First-principles data

Compound, Symmetry, experiment, Theory, Average volume per atom [Å³ per atom]
TiHfGeSiO8, "Pm, no. 6", -, r²SCAN, 10
Pb3CdSe4, "Pm-3m, no. 221", -, PBE, 29
TaNb2CN2, "I4mm, no. 107", -, PBEsol, 11
Ti2ZnMgO6, "R3, no. 146", -, PBE, 11
Ni6Pt, "C2/m, no. 12", -, MACE-MPA-0 (machine-learned potential), 12
SnGe2N4, "P21/m, no. 11", -, PET-OMat-S+D3(BJ) (machine-learned potential), 14
Ga3Fe, "P42/mnm, no. 136", volume = 16.12 Å³/atom (diffraction), PBE, 16
ordered Ta0.5Nb0.5S2, "P2/m, no. 10", -, PBE+D3(BJ), 18
ordered Ba0.5Sr0.5O, "P4/mmm, no. 123", -, rigid-ion Morse (force field), 19
Zn2Mg2CdO5, "Cm, no. 8", -, SevenNet-0 (machine-learned potential), 13
orthorhombic FeSe2, -, volume = 16.61 Å³/atom (diffraction), LDA, 16
Zn2Mg2Cd4Se3Te5, "Pm, no. 6", -, PBEsol, 30
TiHfSnSr3O9, "Amm2, no. 38", -, MACE-MPA-0+D3(BJ) (machine-learned potential), 13
ZnHg4CdSe6, "Cm, no. 8", -, Stillinger-Weber (force field), 27
ThGeO4, "I41/amd, no. 141", volume = 14.24 Å³/atom (diffraction), MACE-MPA-0 (machine-learned potential), 15
fluorite-type MgF2, "Fm-3m, no. 225", MgF2 (P42/mnm): volume = 10.88 Å³/atom (diffraction), PET-OMAD-S (machine-learned potential), 10
AlLaO3, "C2/m, no. 12", AlLaO3 (Pm-3m): volume = 11.11 Å³/atom (diffraction), SevenNet-l3i5 (machine-learned potential), 14
ordered ZnS0.5Se0.5, "R3m, no. 160", -, PBEsol, 21
InYAl2N4, P3m1, -, PBE, 14
TaHfSi, "Ima2, no. 46", -, SevenNet-l3i5 (machine-learned potential), 17
GaSb, -, -, LDA, 28
ordered Si0.5Ge0.5, "P63mc, no. 186", -, GFN1-xTB (tight binding), 23
Bi2Sb2STeSe4, "Pm, no. 6", -, PBE+D3(BJ), 28
B2AsSb, "P3m1, no. 156", -, SevenNet-0+D3(BJ) (machine-learned potential), 16